1. natrite (Na2CO3), (010) biaxial strain, ε = -1%: DFT-PBE volume 11.8 Å³ per atom [experimental value: unstrained Na2CO3 (C2/m): volume 11.39 Å³/atom (110 K, diffraction)]
2. ordered In0.2Ga0.8As0.2Sb0.8 in #160, (0001) biaxial strain, ε = -2%: DFT-PBEsol volume 27.8 Å³ per atom
3. intermetallic ScHfFe4 in #216, (110) biaxial strain, ε = +3%: DFT-PBEsol volume 13.9 Å³ per atom
4. antifluorite Mg2Ge in #225: MS2 volume 21.5 Å³ per atom
5. KSrTiBiO6 in #216: SevenNet-0 (machine-learned potential) volume 13.7 Å³ per atom
6. Mg2PbSiP4 in #82, external pressure of 10 GPa: r2SCAN+rVV10 volume 20.8 Å³ per atom
7. NaCl-type CuO: DFT (LDA) volume 8.8 Å³ per atom [experimental value: CuO (C2/c): volume 10.13 Å³/atom (diffraction)]
8. samarium sulfide (Sm2S3) in #62: DFT (LDA) volume 21.0 Å³ per atom
9. InGaAsSb in R3m: PET-OMat-S (machine-learned potential) volume 29.8 Å³ per atom
10. rock-salt SnTe in Fm-3m: PW91 volume 33.4 Å³ per atom [experimental value: volume 31.45 Å³/atom (diffraction)]
11. AgInPBr in #24, external pressure of 4 GPa: DFT-PBEsol volume 25.2 Å³ per atom
12. intermetallic Fe7CoPdNi5 in #99: DFT-PBEsol volume 11.1 Å³ per atom
13. zirconium molybdenum nitride (ZrMo5N6) in #12, (001) biaxial strain, ε = +0.8%: PET-OMAD-S (machine-learned potential) volume 10.2 Å³ per atom
14. ordered Ga1.5Al0.5O3 in #8, (100) biaxial strain, ε = -0.8%: DFT-PBE volume 10.6 Å³ per atom
15. titanium oxide (TiO2) in #137: DFT-PBE volume 10.2 Å³ per atom [experimental value: TiO2 (P42/mnm): volume 10.41 Å³/atom (diffraction)]
16. ordered Zr0.375Ti0.625Si in #25: DFT-PBE volume 16.1 Å³ per atom